First-principles data

compound & symmetry & system & method & remark & result & observed \\
\hline
In3Ga2P4Sb & Cm & (010) surface, 8.2 Å film & HSE06 & - & electron affinity χ 3.72 eV & - \\
Y$_{3}$PtPd$_{2}$Sn$_{3}$ & P31m, #157 & $\mathrm{Pt_{Pd}}$[0], pure-element reservoirs, 27-atom supercell & r2SCAN+SOC & doubtful: it includes the strain energy of another functional's geometry & defect formation energy -0.62 eV & - \\
Zr3TiO8 & Pm & - & PBEsol & doubtful: the cell and its end members may not have kept one structure & ΔE$_{mix}$ vs. Pnma TiO$_{2}$ and Pnma ZrO$_{2}$ 24.28 meV per atom & - \\
Mg$_{3}$AuAg$_{2}$ (101) & P4/mmm, #123 & 9.3 Å slab & PBEsol & - & surface energy σ 1.19 J/m^2 & - \\
NpSbSe & P4/nmm & neutral Sb interstitial, 24-atom cell, from the pure elements & SevenNet-0 (machine-learned potential) & - & defect formation energy 2.96 eV & - \\
ZnAl$_{2}$Te$_{4}$ & P-42m, #111 & $\mathrm{In_{Al}}$, substitution level 1/8 & HSE06 & - & substitution energy 0.33 eV & - \\
HgZnTe2 & I-42d & (110) surface, 6.7 Å film & r2SCAN+rVV10 & - & VBM depth below vacuum 5.28 eV & - \\
ordered Ga$_{0.25}$Al$_{0.75}$P$_{0.5}$As$_{0.5}$ & Amm2, #38 & $\mathrm{V_{Al}}$[0] (site 2 of 2), pure-element reservoirs, 32-atom supercell & SOGGA & doubtful: it includes the strain energy of another functional's geometry & defect formation energy 4.33 eV & - \\
AsP & C2/m, #12 & 2D sheet, 5-layer slab & mBEEF & - & calculated E$_{gap}$ 0.00 eV & bulk AsP (alloy, Cmce): band gap = 0.23 eV (FTIR absorption) \\
Ni$_{7}$Al$_{3}$ & C2/m, #12 & $\mathrm{Al_{Ni}}$[0] (site 2 of 4), 30-atom host supercell, Ni-rich regime & r2SCAN+rVV10 & - & defect formation energy 1.45 eV & - \\
rhombohedral perovskite KNbO$_{3}$ & - & $\mathrm{Y_{Nb}}$, substitution level 1/7 & PBEsol & - & net spin magnetic moment per cell 2 Bohr magnetons; maximum local spin moment 0.167 Bohr magnetons & - \\
LiErS$_{2}$ & R-3m, #166 & - & PBEsol & - & maximum local spin moment 2.761 Bohr magnetons & - \\